MACE-MPA-0 (machine-learned potential) gives Nb3CoRh2 in C2/m, monoclinic an ω_max(Γ) of the simulation cell of 218.0 cm-1 and a ΔH_mix relative to NbRh (P2/m) and NbCo (P2/m) of 19.34 meV atom⁻¹. EAM (force field) predicts that ZrPtNiPd3 in R3m, rhombohedral has an ω_max(Γ) of the simulation cell of 335.0 cm-1. EAM (force field) gives Ag7Au2Cu6 in R3, rhombohedral an ω_max(Γ) of the simulation cell of 215.5 cm-1 and a ΔH_mix relative to Au3Cu2 (P-3m1) and Ag3Cu2 (P-3m1) of 7.558 meV atom⁻¹. MACE-MPA-0 (machine-learned potential) gives Ta2NiRh3 in C2 an ω_max(Γ) of the simulation cell of 187.8 cm-1. PBEsol predicts that Rb3Te2Se in P3 has an ω_max(Γ) of the simulation cell of 201.0 cm-1. PBEsol gives In4Sn4BiSb3 in P-43m, cubic an ω_max(Γ) of the simulation cell of 112.5 cm-1. PET-OMat-S (machine-learned potential) gives K2MnI3Cl3 in Fmm2, orthorhombic an ω_max(Γ) of the simulation cell of 337.6 cm-1. SevenNet-l3i5 (machine-learned potential) gives LaYAg2O2 in Imma, orthorhombic an ω_max(Γ) of the simulation cell of 532.0 cm-1 and a ΔH_mix relative to LaAgO (P4/nmm) and YAgO (P4/nmm) of 13.41 meV atom⁻¹. PBEsol predicts that Zn2CdHgAs8 in C222 has an ω_max(Γ) of the simulation cell of 255.7 cm-1 and a ΔH_mix relative to ZnCdAs4 (F222) and ZnHgAs4 (F222) of 0.343 meV atom⁻¹. SevenNet-l3i5 (machine-learned potential) gives Li2SOH2 in Pmn21 (remark: doubtful: it relaxed to a cell whose proportions differ from the given one's by over 8%) an ω_max(Γ) of the simulation cell of 3683 cm-1 and a ΔH_mix relative to LiOH (Ama2) and LiSH (Ama2) of 49.06 meV atom⁻¹. SevenNet-0 (machine-learned potential) gives Ba3SrCa2Tc2O12 in P-4, tetragonal an ω_max(Γ) of the simulation cell of 740.0 cm-1 and a ΔH_mix relative to Ba2CaTcO6 (I4/m) and Sr2CaTcO6 (I4/m) of 6.841 meV atom⁻¹. MACE-MPA-0 (machine-learned potential) gives Sb2TaVO8 in Cm, monoclinic an ω_max(Γ) of the simulation cell of 893.1 cm-1. PBEsol gives CaSnSeS in I-4m2, tetragonal an ω_max(Γ) of the simulation cell of 234.8 cm-1 and a ΔH_mix relative to CaSnS2 (P4/mmm) and CaSnSe2 (P4/mmm) of 9.108 meV atom⁻¹. PET-OMAD-S (machine-learned potential) gives NaCu2CaYS4 in P-42m, tetragonal an ω_max(Γ) of the simulation cell of 381.9 cm-1. r2SCAN gives cubic perovskite KUO3 an ω_max(Γ) of the simulation cell of 820.1 cm-1 and a largest atomic spin magnetic moment of 1.081 μB. Experiment gives it an ordered moment of 0.2 μB (for U, low-temperature neutron powder diffraction). MACE-MPA-0 (machine-learned potential) gives YMoW3Cu3O12 in R-3 an ω_max(Γ) of the simulation cell of 532.6 cm-1 and a ΔH_mix relative to YW4Cu3O12 (Im-3) and YMo4Cu3O12 (Im-3) of -18.84 meV atom⁻¹.